| compound | symmetry | system | method | remark | calculated band gap [eV] | expt. |
|---|---|---|---|---|---|---|
| intermetallic CaCuBi (101̄0) | No. 189 | d_slab = 6.2 Å | DFT-HSE06 | doubtful | 0.29 | - |
| B1 scandium monosulphide | - | - | r2SCAN+rVV10 | - | 0.00 | band gap 0 eV (a metal, no gap) |
| CdZnO2 | C2/m | - | M06-SX | - | 1.74 | - |
| Sn2Te3 | R-3m | - | rVV10 | - | 0.00 | - |
| strontium gallium aluminum selenide (SrGaAlSe₄) | No. 125 | (101)-oriented surface, d_slab = 7.2 Å | DFT-HSE06 | - | 2.92 | - |
| intermetallic NbW₂Al | No. 71 | - | OFR2 | - | 0.00 | - |
| Pb5SSe3Te | I4mm | (100) surface, 8.7 Å film | DFT-HSE06 | - | 1.46 | - |
| GaAl2As3 | Pmn21 | (100) surface, 6.0 Å film | DFT-HSE06 | - | 0.92 | - |
| CrFe2Pd8 | C2/m | - | DFT-HSE06 | not the ground state | 0.00 | - |
| sodium mercury selenide (NaHgSe) | No. 12 | (010)-oriented surface, d_slab = 5.4 Å | GW (G₀W₀@r2SCAN) | - | 4.11 | - |
| Au4CuGa | Cmmm | - | DFT-HSE06 | - | 0.00 | - |
| intermetallic Nb₂Rh₃Zn (110) | No. 123 | d_slab = 8.1 Å | DFT-PBEsol | - | 0.00 | - |